Computed values

Sc2Hf3C4P (R3m) by DFT-PBEsol => volume 13.3 Å³ per atom
TiSnNbS6 (P3m1) by PBE+D3(BJ) => volume 19.6 Å³ per atom
PbSe3Si (#160), -1.6% (0001) biaxial strain by rev-vdW-DF2 => volume 24.9 Å³ per atom
full-Heusler AlCo2Cr, +0.8% (001) biaxial strain by DFT-PBEsol => volume 11.3 Å³ per atom
Sn2Si3C4Ge (Cm), +1% biaxial strain in the (001) plane by SevenNet-l3i5 (machine-learned potential) => volume 14.9 Å³ per atom
ordered Zr0.5Ti0.5O2 (#47) by DFT-r2SCAN => volume 11.7 Å³ per atom
BiCuSeTe (#26), +1% (100) biaxial strain by PET-OMat-S (machine-learned potential) => volume 29.1 Å³ per atom
Cd2Mg3Se3Te2 (#160) by DFT-PBEsol => volume 29.5 Å³ per atom
AlMg2O6Ta (#123) by DFT-PBE => volume 11.4 Å³ per atom
CaFe4Sc (#216) by MACE-MPA-0 (machine-learned potential) => volume 15.4 Å³ per atom
Cd2GeLi (#216) by r2SCAN+D3(BJ) => volume 18.9 Å³ per atom
GeIr2Si2 (#139), +2.25% (001) biaxial strain by DFT-r2SCAN => volume 16.4 Å³ per atom
Hf3Ni2Si3 (#63) by DFT-r2SCAN => volume 15.0 Å³ per atom; vs experiment: volume = 15.35 Å³/atom (diffraction)
FeO8Tl2V2 (#100) by PBE+U => volume 18.0 Å³ per atom
CoNi3Si4 (#26), +0.8% (001) biaxial strain by DFT-PBEsol => volume 11.9 Å³ per atom
CaF2 (#225), -1% (001) biaxial strain by DFT-PBE => volume 13.7 Å³ per atom; vs experiment: unstrained CaF2 (Fm-3m): volume = 13.59 Å³/atom (298 K, diffraction)